DFT results

Q: What does r2SCAN give for the (010) CuGe2As3 surface (space group Cc, #9) (CuGeAs2-terminated, with Ge2As2 beneath)?
A: The outer atoms move out from slab middle (Ge) is -0.49 Å, the outer atoms move out from slab middle (Cu) is -0.48 Å and the outer atoms move out from slab middle (As) is 0.09 Å.

Task: estimate the r2SCAN result for the (10-11) Ca2Pd3Al surface (space group R-3m, #166) (terminated by a half layer of Pd, with Ca beneath).
Answer: tensile surface stress averaged over directions 1.7 N/m

Q: What does r2SCAN+rVV10 with HSE06 band edges give for a substitutional fluorine impurity at the selenium site in Mg3Te2Se (space group Cc, #9) (under the most favorable growth conditions for the defect)?
A: The formation energy with Fermi level in mid gap is 1.35 eV.

Task: estimate the r2SCAN+rVV10 with HSE06 band edges result for a molybdenum antisite on the zirconium site in ZrMo2O8 (space group C2/m, #12).
Answer: transition level above valence band (+2/+1) 2.55 eV, transition level below conduction band (+2/+1) 1.74 eV, transition level above valence band (+1/0) 2.91 eV, transition level below conduction band (+1/0) 1.38 eV, transition level above valence band (0/-1) 3.31 eV and transition level below conduction band (0/-1) 0.98 eV

Task: estimate the r2SCAN result for the (0001) surface of TiTaC2 (space group R-3m) (ending in half a plane of Ti over C).
Answer: work function 2.92 eV

Task: estimate the HSE06 result for the (110) cubic K2MnF6 surface (terminated by 2 F, with K2MnF2 beneath, from the bulk band edges).
Answer: ionization potential 10.30 eV

Task: estimate the r2SCAN result for the (20-1) Dy4B4O11F2 surface (space group C2/c, #15) (BOF-terminated, with O beneath).
Answer: outer atoms move out from slab middle (B) -0.42 Å, outer atoms move out from slab middle (O) -0.29 Å and outer atoms move out from slab middle (F) -0.07 Å

Q: What does HSE06 give for a (100)-oriented surface of stephanite (Ag5SbS4) (S-terminated, with 2 Ag beneath, from the bulk band edges)?
A: The electron affinity is 4.12 eV.

Task: estimate the r2SCAN result for the (011) CuPdRhS4 surface (space group Imma, #74) (Pd-terminated, with Cu beneath and, on the other side, Cu-terminated, with 3 S beneath).
Answer: mean surface energy 0.83 J/m² and mean tensile surface stress averaged over directions -0.2 N/m

Q: What does r2SCAN give for a (01-12)-oriented surface of sapphire (Al2O3) (O-terminated, with Al beneath)?
A: The outer atoms move out from slab middle (O) is -0.05 Å.

In experiments on Gd3Ga5O12 (Ia-3d), the volume is 11.87 Å³/atom (diffraction).
Q: What does r2SCAN give for Gd3Ga5O12 (space group Ia-3d)?
A: The volume is 11.8 Å³ per atom.

Q: What does r2SCAN give for a neutral missing barium atom in BaZrSi3O9 (space group P-6c2, #188) (Ba-rich conditions)?
A: The unrelaxed formation energy is 12.27 eV and the change of net moment is 2 μB.

Task: estimate the r2SCAN with HSE06 band edges result for O vacancy in LaZnSbO (space group P4/nmm) (in the growth that favours it most) (remark: further charges may be stable).
Answer: formation energy with Fermi level in mid gap 1.30 eV

Task: estimate the r2SCAN with HSE06 band edges result for interstitial calcium in Ca2Ta2O7 (space group C2/m, #12) (remark: further charges may be stable).
Answer: emission width at 300 K (hole capture at charge +1) 0.60 eV

Q: What does r2SCAN+U give for the (110) surface of SrMg2NiF8 (space group Cmmm) (ending in half a plane of Mg over F, from the bulk band edges)?
A: The electron affinity is 2.44 eV.

Q: What does r2SCAN give for the (010) Ca2RuO4 surface (space group P2_1/c, #14) (O-terminated, with O and Ca2Ru beneath)?
A: The work function is 4.06 eV.

Q: What does HSE06 give for In migration by the interstitial mechanism in SiC (space group F-43m) (3C, charge +3)?
A: The migration barrier (in all three dimensions) is 3.69 eV.

Task: estimate the HSE06 result for a defect pair of a missing indium atom and a substitutional silicon impurity at the indium site in InP (remark: Si_In–v_In(+1) can rearrange into a lower defect; the host may rearrange around Si_In–v_In(+1); Si_In–v_In can rearrange into a lower defect; another spin is within 0.1 eV).
Answer: net spin moment (charge +1) 1 μB

Q: What does r2SCAN give for the (100) surface of MnGa2Se4 (space group I-4) (ending in half a plane of Se over MnGa2)?
A: The moment within spheres of topmost atoms (Mn) is 4.22 μB.

Q: What does HSE06 give for a defect pair of a substitutional phosphorus impurity at the silicon site and a substitutional fluorine impurity at the oxygen site in ZrSiO4 (space group I4_1/amd, #141) (remark: some electrons of F_O–P_Si(-4) may be the host's own; shallow levels aren't counted)?
A: The lowest stable charge is -4 e.

Task: estimate the r2SCAN with HSE06 band edges result for N on O's site in Sr2Bi2O2S3 (space group C2/m) (in the growth that favours it most).
Answer: formation energy with Fermi level at valence band top (charge +3) 3.05 eV, formation energy with Fermi level at valence band top (charge +2) 3.48 eV, formation energy with Fermi level at valence band top (charge +1) 4.06 eV, formation energy with Fermi level at valence band top (charge 0) 3.69 eV and formation energy with Fermi level at valence band top (charge -1) 4.26 eV

Task: estimate the HSE06 result for a missing fluorine atom in BaCa2(CO3)2F2 (space group Cmcm, #63) (remark: further charges may be stable).
Answer: transition level above valence band (+1/0) 5.39 eV, transition level below conduction band (+1/0) 1.39 eV, transition level above valence band (0/-1) 6.60 eV and transition level below conduction band (0/-1) 0.18 eV

Q: What does PBE0 give for N on O's site in MgO (space group Fm-3m)?
A: The metastable transition level above valence band (+3/+2) is 0.82 eV and the metastable transition level above valence band (+2/+1) is 0.50 eV.

Task: estimate the HSE06 result for the (110) MgAlON surface (space group Pca2_1, #29) (MgO-terminated, with AlN beneath, from the bulk band edges).
Answer: ionization potential 5.66 eV

Q: What does r2SCAN+rVV10 with HSE06 band edges give for a missing silver atom in Ag3NbS4 (space group P-43m, #215)?
A: The unpaired electrons (charge 0) is 1 and the unpaired electrons (charge -1) is 0.00.

Task: estimate the r2SCAN result for the (10-10) Ti2InC surface (space group P6_3/mmc, #194) (terminated by In (out of Ti2In), with 2 Ti (out of Ti2In) and 2 C beneath).
Answer: work function 4.06 eV

Task: estimate the HSE06 result for an antimony antisite on the samarium site in double perovskite Sr2SmSbO6 (remark: 4f levels left out).
Answer: transition level above valence band (+2/0) 2.91 eV and transition level below conduction band (+2/0) 2.72 eV

Task: estimate the HSE06 result for the (001) PbIn2S4 surface (space group Pnma, #62) (S-terminated, with PbS beneath, from the bulk band edges).
Answer: electron affinity 4.23 eV

Task: estimate the r2SCAN+rVV10 result for a neutral missing oxygen atom in TeO2 (space group C2/c, #15) (O-rich conditions).
Answer: defect formation energy 3.03 eV

Q: What does r2SCAN+rVV10 with HSE06 band edges give for Sr on Rb's site in Rb3Tl2I5 (space group C2/m) (site 4i at 0.2 0 0.8) (remark: further charges may be stable)?
A: The unpaired electrons (charge +1) is 0.00 and the unpaired electrons (charge 0) is 1.

Q: What does HSE06 give for an interstitial hydrogen atom in NdBi2O4I (space group P4/mmm, #123) (remark: 4f levels left out)?
A: The transition level above valence band (+1/0) is 2.04 eV and the transition level below conduction band (+1/0) is 0.00 eV.

Q: What does r2SCAN give for the (010) surface of Ta2O5 (space group Pmmn) (ending in O over TaO)?
A: The outer atoms move out from slab middle (O) is -0.16 Å.